Crystal & Space group & Case & Method & Remark & Result & experimental value \\
\hline
Cd$_6$ZnS$_7$ & R3m & - & DFT-PBEsol & doubtful & mean high-frequency relative permittivity 6.407; isotropic average of the lattice thermal conductivity tensor at room temperature 8.111 W/(m·K); κ$_{lat}$ ⊥ c at room temperature 8.127 W/(m·K); lattice thermal conductivity parallel to c (300 K) 8.080 W/(m·K); average lattice thermal conductivity of the isotopically pure crystal at room temperature 8.410 W/(m·K); n$_∞$ (orientational average) 2.531 & - \\
MgZn$_4$Se$_4$Te & Cm & - & DFT-PBEsol & doubtful & mean high-frequency relative permittivity 7.153; n$_∞$ (orientational average) 2.675 & - \\
α-ZnP2 & P43212 & +3% shear strain between [001] and [100] & r²SCAN+D3(BJ) & - & mean high-frequency relative permittivity 9.031; n$_∞$ (orientational average) 3.005 & unstrained ZnP2 (P41212): refractive index = 3.28 (single crystal, at 632.8 nm, in the basal plane, 293 K) \\
SnSiO$_4$ & P1 & - & DFT-PBEsol & - & mean high-frequency relative permittivity 2.519; n$_∞$ (orientational average) 1.587 & - \\
KAuCl2 & P63/mmc & - & DFT-PBEsol & - & mean high-frequency relative permittivity 2.435; n$_∞$ (orientational average) 1.560; refractive index difference n$_e$ − n$_o$ 0.248 & - \\
Cs$_4$I$_3$F & Pm-3m & - & DFT-PBEsol & - & mean high-frequency relative permittivity 2.685; n$_∞$ (orientational average) 1.639; refractive index difference n$_e$ − n$_o$ 0.000 & - \\
LiTa$_2$NbO$_8$ & Cm & - & DFT-r2SCAN & - & mean high-frequency relative permittivity 4.274; n$_∞$ (orientational average) 2.067 & - \\
Ca$_2$RuH$_6$ & Fm-3m & - & r²SCAN+D3(BJ) & - & mean high-frequency relative permittivity 4.350; n$_∞$ (orientational average) 2.086; refractive index difference n$_e$ − n$_o$ 0.000 & - \\
Na$_2$Li$_2$Cl$_3$Br & P4/mmm & - & DFT-r2SCAN & - & mean high-frequency relative permittivity 2.664; n$_∞$ (orientational average) 1.632; refractive index difference n$_e$ − n$_o$ 0.000 & - \\
ZrTiO$_4$ & I4$_1$md & - & DFT-PBEsol & - & mean high-frequency relative permittivity 6.364; n$_∞$ (orientational average) 2.523; refractive index difference n$_e$ − n$_o$ 0.176 & ZrTiO4 (Pbcn): refractive index = 2.2 (film, at 500 nm) \\
ZnInGaSe3Te & P1 & - & DFT-PBEsol & doubtful & mean high-frequency relative permittivity 8.669; n$_∞$ (orientational average) 2.944 & - \\
beta-Ge$_3$N$_4$ & - & at 15 GPa & DFT (LDA) & - & mean high-frequency relative permittivity 4.744; n$_∞$ (orientational average) 2.178; refractive index difference n$_e$ − n$_o$ 0.030 & Ge3N4 (Fd-3m) at ambient pressure: refractive index = 2.4 (Brillouin scattering combined with laser ultrasonics) \\
Ca2In4SO7 & R3m & - & r²SCAN+D3(BJ)-ATM & - & mean high-frequency relative permittivity 4.115; n$_∞$ (orientational average) 2.029 & - \\
Mg2SnGe2O8 & C2/m & - & DFT-PBEsol & - & mean high-frequency relative permittivity 3.680; n$_∞$ (orientational average) 1.919 & - \\
NaRb$_2$TlF$_6$ & R-3 & -0.75% biaxial strain in the (0001) plane & DFT-r2SCAN & - & mean high-frequency relative permittivity 2.199; n$_∞$ (orientational average) 1.483; refractive index difference n$_e$ − n$_o$ 0.000 & - \\
GaAsSSe$_3$ & P1 & on the lattice of GaPSSe3 & DFT-PBEsol & doubtful & mean high-frequency relative permittivity 9.433; n$_∞$ (orientational average) 3.071 & - \\